compound  space group  system  theory  remark  result  expt.
kesterite Cu$_{2}$GeS$_{4}$Zn  I$\bar{4}$  on the r2SCAN structure  LC-ωPBE  -  theoretical minimum vertical gap between the valence and conduction bands 6.74 eV  band gap = 2.25 eV (single crystal, spectroscopic ellipsometry at room temperature)
double perovskite Ca$_{2}$InNbO$_{6}$  -  -  HSE06+D3  of the electrons alone, at long wavelengths  refractive index 2.03; birefringence 0.0236  -